Calculated properties

HgSn3SbP(100) slab [#11] by r2SCAN+rVV10 → surface energy 0.45 J/m²
GdHg2 [#191] by DFT-r2SCAN → density 12.81 g/cm³, energy above competing phases -34 meV/atom, cohesive energy 2.14 eV/atom, states at Fermi level 0.55 per eV per atom
Ca3Cu12MgSn16O48 [Fmm2] by HSE06, of the electrons alone, at long wavelengths → refractive index 2.053, birefringence 0.001
ordered Hf0.5Ti0.5Al3 [#123] by DFT-r2SCAN → root-mean-square Fermi velocity 5.99 10⁵ m/s, plasma frequency along a 4.66 eV, plasma frequency along b 4.66 eV, plasma frequency along c 4.02 eV
Ba2SrTeO6 [R-3] by DFT-r2SCAN → volume 15.9 Å³ per atom
Ni4Ir(110) slab [#87] by DFT-r2SCAN → surface energy 2.54 J/m²
HfVO4 [#13] by HSEsol → computed band gap 2.63 eV
Ba2DyV3O11 [#14] by DFT-r2SCAN → volume 15.1 Å³ per atom
NbV2C [#194] by DFT-r2SCAN → volume 12.8 Å³ per atom
Pr2Co2Al [#71], NSP calculation by DFT-r2SCAN → volume 20.1 Å³ per atom [measured: Pr2Co2Al (Immm): volume 20.26 Å³/atom (diffraction)]
NaCd(111) slab [#227] by DFT-r2SCAN → work function 2.45 eV
Pd7In(114) slab [#139] by DFT-r2SCAN → adsorption energy of O by r2SCAN 1.12 eV
BaGaAlO4 [#5] by DFT-r2SCAN → net moment 0.00 μB per atom
ScHfOs2 [Fm-3m] by DFT-r2SCAN → bulk modulus 210 GPa
BaLaSn(001) slab [#139] by DFT-r2SCAN (remark: on (001), C next to Ba, H to Sn) → energy of CH4's fragments side by side in r2SCAN 1.27 eV
AlSiS [#166] by DFT-HSE06 → volume 23.1 Å³ per atom